Calculated properties

At the r2SCAN level, Hf4In5Mg in P4/mmm, #123 shows a volume of 22 Å³/atom.

According to r2SCAN, CoGa4Ir2 in R-3m, #166 has a volume of 15 Å³/atom.

According to r2SCAN+rVV10, Cl8OOs2 in C2/m, #12 has a volume of 25 Å³/atom.

According to r2SCAN, nickel monoselenide in P4_2/mnm, #136 has a volume of 19 Å³/atom. Experiment gives NiSe (P63/mmc) a volume of 15.51 Å³/atom (diffraction).

According to r2SCAN, Ir2La4Sn in Cmcm, #63 has a volume of 31 Å³/atom.

According to r2SCAN+rVV10, K3AsS3 in P213 has a volume of 29 Å³/atom.

At the r2SCAN level, Sc7Mg5 in Cm shows a volume of 24 Å³/atom.

According to r2SCAN+rVV10, ordered Sn0.25Ge0.75Cl2 in P1, #1 has a volume of 32 Å³/atom.

At the r2SCAN level, Cu2Mg3Pd in P4/mmm, #123 shows a volume of 15 Å³/atom.

At the r2SCAN level, Hf3Pt12Sn in P4/mmm, #123 shows a volume of 16 Å³/atom.

At the r2SCAN+rVV10 level, Mg4Se6Sn in Cc, #9 shows a volume of 27 Å³/atom.

At the r2SCAN level, Ni9AlAs2 in P4/mmm shows a volume of 11 Å³/atom.